Simulation summary

Calculations on Co2SSb2O in Pm with DFT-PBE yield an a-axis length of 4.700 Å, a lattice constant b of 3.569 Å, a lattice constant c of 5.721 Å, a volumetric mass density of 7.086 g cm⁻³, an avg. NN distance rNN of 2.219 Å and a ∠(a, c) of the conventional cell of 90.79 deg. Measurements on HfSi (Pnma) find a volume of 16.97 Å³/atom (diffraction). Calculations on hafnium monosilicide in Cmmm with DFT-PBEsol yield an average volume per atom of 17 Å^3/atom.